{"compound": "Ge6 Pb1 Si1", "space_group": "I-4, No. 82", "system": "biaxial ε_∥ = -0.75%, (110) plane", "method": "GFN1-xTB (tight binding)", "average volume per atom [Å³ per atom]": 25}
{"compound": "Hg1 Mn5 S4 Se2", "space_group": "P3m1, No. 156", "method": "r2SCAN", "average volume per atom [Å³ per atom]": 24}
{"compound": "Mn1 Pb3 S2 Te2", "space_group": "R-3m, No. 166", "method": "PBEsol", "average volume per atom [Å³ per atom]": 27}
{"compound": "Hf1 O8 Si1 Ti1 Zr1", "space_group": "I-4, No. 82", "method": "AM05", "average volume per atom [Å³ per atom]": 10}
{"compound": "Al3 Au1 Zr2", "space_group": "R-3m, No. 166", "method": "PET-OMat-S (machine-learned potential)", "average volume per atom [Å³ per atom]": 18}
{"compound": "Cd1 Pb1 Se4 Sn2", "space_group": "P2, No. 3", "method": "PET-MAD-S 1.6 (machine-learned potential)", "average volume per atom [Å³ per atom]": 27}
{"compound": "Cr1 Mo1 Ru6", "space_group": "P-6m2, No. 187", "system": "+1% [11-20] uniaxial strain", "method": "MACE-MPA-0 (machine-learned potential)", "average volume per atom [Å³ per atom]": 14}
{"compound": "Ba6 Ni5 O15", "space_group": "R32, No. 155", "system": "biaxial ε_∥ = +2%, (10-10) plane", "method": "r2SCAN", "average volume per atom [Å³ per atom]": 14}
{"compound": "TiSiGe", "space_group": "Amm2", "method": "CHGNet 0.3.0 (machine-learned potential)", "average volume per atom [Å³ per atom]": 15}
{"compound": "Ba1 S1", "space_group": "P63/mmc, No. 194", "method": "r2SCAN", "average volume per atom [Å³ per atom]": 33, "measured": "Ba1 S1 (Fm-3m): volume 32.58 Å³/atom (diffraction)"}
{"compound": "Pb5S2SeTe2", "space_group": "R-3m", "method": "PET-MAD-S 1.6 (machine-learned potential)", "average volume per atom [Å³ per atom]": 31}
{"compound": "Al2 La1 O6 Y1", "space_group": "P4/mmm, No. 123", "method": "PBEsol", "average volume per atom [Å³ per atom]": 10}
{"compound": "AuAlTe2", "space_group": "I-42d", "method": "optPBE-vdW", "average volume per atom [Å³ per atom]": 31}
{"compound": "Mg2 O6 Sn3 Zn1", "space_group": "Pm, No. 6", "method": "rev-vdW-DF2", "average volume per atom [Å³ per atom]": 16}
{"compound": "ordered K0.5Na2.5As", "space_group": "Immm, No. 71", "method": "MACE-MPA-0 (machine-learned potential)", "average volume per atom [Å³ per atom]": 31}
{"compound": "Rh10SnGe5", "space_group": "Pm", "system": "+1.5% biaxial strain in the (001) plane", "method": "PET-OMat-S (machine-learned potential)", "average volume per atom [Å³ per atom]": 15}
{"compound": "ordered CdS0.5Te0.5", "space_group": "R3m, No. 160", "system": "R3m ordering, 50% unlike pairs", "method": "PBEsol", "average volume per atom [Å³ per atom]": 29}
{"compound": "Ba1 H1 N1 Sr1", "space_group": "P63mc, No. 186", "method": "LDA", "average volume per atom [Å³ per atom]": 20}
{"compound": "As1 Ga3 P1 Sb1", "space_group": "P3m1, No. 156", "system": "P3m1 ordering, 17% unlike pairs", "method": "r2SCAN", "average volume per atom [Å³ per atom]": 24}
{"compound": "Ca1 Co1 F6", "space_group": "R-3m, No. 166", "method": "r2SCAN", "average volume per atom [Å³ per atom]": 12}
{"compound": "Cu2 Ge1 Lu1 P1", "space_group": "I4mm, No. 107", "method": "PBEsol", "average volume per atom [Å³ per atom]": 15}
{"compound": "Ga1 In3 P1 Sb3", "space_group": "Pm, No. 6", "method": "PET-MAD-S 1.6 (machine-learned potential)", "average volume per atom [Å³ per atom]": 31}
{"compound": "Ga1 In1 Nb2 Pd4", "space_group": "Pmmm, No. 47", "method": "r2SCAN", "average volume per atom [Å³ per atom]": 16}
{"compound": "Fe6 O1", "space_group": "P-31m, No. 162", "method": "HSE06", "average volume per atom [Å³ per atom]": 12}